{"formula": "Zn6S5Te", "sg": "R3, rhombohedral", "case": "P at the S position (site 3 of 3), 1 out of 20", "xc": "AK13", "highest spin moment of any atom [Bohr magnetons]": 0.182}
{"formula": "Cd2SnO4", "sg": "Pbam", "case": "Re substituting for Sn, 1 in 4", "xc": "r2SCAN", "remark": "doubtful: differences from other cells or methods may come from unequal k-meshes, smearings or other settings", "highest spin moment of any atom [Bohr magnetons]": 1.705}
{"formula": "hexagonal perovskite RbCoCl3", "sg": "P63/mmc", "case": "(11-20) surface, 10.4 Å film", "xc": "r²SCAN+rVV10", "highest spin moment of any atom [Bohr magnetons]": 2.639}
{"formula": "Rb11SrK4Zn8Ge8", "sg": "Cm, monoclinic", "xc": "HSE06", "highest spin moment of any atom [Bohr magnetons]": 0.025}
{"formula": "Co6BSn2", "sg": "Fm-3m, cubic", "case": "(111) slab, slab thickness = 8.6 Å", "xc": "PBEsol", "highest spin moment of any atom [Bohr magnetons]": 0.840}
{"formula": "MnCr2GeS6", "sg": "R3, rhombohedral", "xc": "LDA", "remark": "doubtful: the moment doesn't fit the electron count, so bands are partly filled on this k-mesh", "highest spin moment of any atom [Bohr magnetons]": 3.757}
{"formula": "AcCuTeO6", "sg": "P312, trigonal", "case": "(11-20) slab, slab thickness = 10.4 Å", "xc": "HSE06", "highest spin moment of any atom [Bohr magnetons]": 1.094}
{"formula": "CsCl-type ScCo", "case": "(110) slab, slab thickness = 13.0 Å", "xc": "HSE06", "highest spin moment of any atom [Bohr magnetons]": 1.664}
{"formula": "CrSeBr", "sg": "P3m1, trigonal", "case": "two-dimensional (2D) nanosheet, number of layers: 1", "xc": "LDA", "highest spin moment of any atom [Bohr magnetons]": 2.848, "magnetocrystalline anisotropy K per atom (K > 0 for an easy axis) [meV/atom]": -0.004, "areal magnetocrystalline anisotropy energy density of the film (easy axis positive) [mJ/m²]": -0.020, "element-resolved orbital moment for the most magnetic element [Bohr magnetons]": 0.010}
{"formula": "KPO2H2", "sg": "C2/c, monoclinic", "case": "neutral H vacancy, supercell size: 24 atoms", "xc": "PBEsol", "remark": "doubtful: the result may have an error that comes from the set-up or the analysis", "highest spin moment of any atom [Bohr magnetons]": 0.128}
{"formula": "CuO2F2", "sg": "C2/m, monoclinic", "xc": "r²SCAN+D3(BJ)-ATM", "highest spin moment of any atom [Bohr magnetons]": 0.777}
{"formula": "V2Au3", "sg": "P4/nmm, tetragonal", "xc": "HSE06", "highest spin moment of any atom [Bohr magnetons]": 1.976}
{"formula": "Ni2GeO4", "sg": "Fd-3m", "xc": "r²SCAN+rVV10", "highest spin moment of any atom [Bohr magnetons]": 1.675, "measured": "ordered moment 2.2 μB (spinel, for Ni, neutron diffraction)"}
{"formula": "CaH12O6Cl2", "sg": "P321", "case": "N substituting for O (3-fold site), 1 in 12", "xc": "HSE06", "remark": "doubtful: the result may have an error that comes from the set-up or the analysis", "highest spin moment of any atom [Bohr magnetons]": 0.314}
{"formula": "Sr2MnTeO6", "sg": "I4/m, tetragonal", "case": "(100) slab, slab thickness = 5.6 Å", "xc": "PBEsol", "remark": "not the ground state", "highest spin moment of any atom [Bohr magnetons]": 2.280}
{"formula": "Be2Y2SiO7", "sg": "P-421m", "case": "neutral Y interstitial, 48-atom cell", "xc": "r2SCAN", "remark": "doubtful", "highest spin moment of any atom [Bohr magnetons]": 0.262}
{"formula": "RbK4CuO2Se", "sg": "P4/mmm, tetragonal", "case": "Ba at the Rb position, 1 out of 4", "xc": "HSE06", "highest spin moment of any atom [Bohr magnetons]": 0.078}
{"formula": "Mn2TiCrTe6", "sg": "R3, rhombohedral", "xc": "HSE06", "highest spin moment of any atom [Bohr magnetons]": 4.488}
{"formula": "fluorite NpO2", "case": "(110) slab, slab thickness = 9.4 Å", "xc": "PBEsol+U", "highest spin moment of any atom [Bohr magnetons]": 3.101}
{"formula": "Mn2CoAl", "sg": "F-43m", "xc": "PBEsol+SOC", "remark": "doubtful: the moment doesn't fit the electron count, so bands are partly filled on this k-mesh", "highest spin moment of any atom [Bohr magnetons]": 3.056, "maximum absolute local orbital moment [Bohr magnetons]": 0.061}
{"formula": "Mg2MnI6", "sg": "P-31m", "xc": "LDA", "highest spin moment of any atom [Bohr magnetons]": 4.206}
{"formula": "Gd2Zr2O7 pyrochlore", "xc": "r2SCAN", "highest spin moment of any atom [Bohr magnetons]": 6.921}
{"formula": "double perovskite La2NiTiO6", "xc": "r2SCAN", "highest spin moment of any atom [Bohr magnetons]": 1.663, "measured": "ordered moment 2.05 μB (for Ni, 1.5 K, neutron powder diffraction)"}
{"formula": "UPTe", "sg": "I4/mmm, tetragonal", "xc": "HSEsol", "highest spin moment of any atom [Bohr magnetons]": 1.933, "measured": "ordered moment 1.4 μB (UGeTe type, for U)"}
{"formula": "CaNi2O5", "sg": "Pmmn", "case": "(100) surface, 5.4 Å film", "xc": "HSE06", "highest spin moment of any atom [Bohr magnetons]": 0.791}
{"formula": "TiMnO4", "sg": "P2/c, monoclinic", "case": "(001) slab, slab thickness = 7.3 Å", "xc": "LDA+U+SOC", "remark": "not the ground state", "highest spin moment of any atom [Bohr magnetons]": 3.021, "maximum absolute local orbital moment [Bohr magnetons]": 0.027}
{"formula": "Hf2ZrVN4", "sg": "R3m", "case": "Sc substituting for Hf (site 2 of 2), 1 in 8", "xc": "PBEsol", "remark": "doubtful", "highest spin moment of any atom [Bohr magnetons]": 0.452}
{"formula": "Rb2RuI6", "sg": "Fm-3m, cubic", "xc": "OFR2", "highest spin moment of any atom [Bohr magnetons]": 1.358}
{"formula": "ScAlNb2O8", "sg": "Cm, monoclinic", "case": "neutral Nb self-interstitial, supercell size: 36 atoms", "xc": "revPBE0", "remark": "doubtful: the result may have an error that comes from the set-up or the analysis", "highest spin moment of any atom [Bohr magnetons]": 0.470}
{"formula": "Cu3V2O8", "case": "(001) film, about 12 Å thick", "xc": "LDA+U", "remark": "doubtful", "highest spin moment of any atom [Bohr magnetons]": 0.705}
{"formula": "NaCrSi2O6 pyroxene", "xc": "EV93", "highest spin moment of any atom [Bohr magnetons]": 2.832, "measured": "ordered moment 2.3 μB (for Cr)"}
{"formula": "Cs4RhO4", "sg": "I4/m, tetragonal", "case": "(100) slab, slab thickness = 17.2 Å", "xc": "r²SCAN+D3(BJ)", "remark": "not the ground state", "highest spin moment of any atom [Bohr magnetons]": 1.470}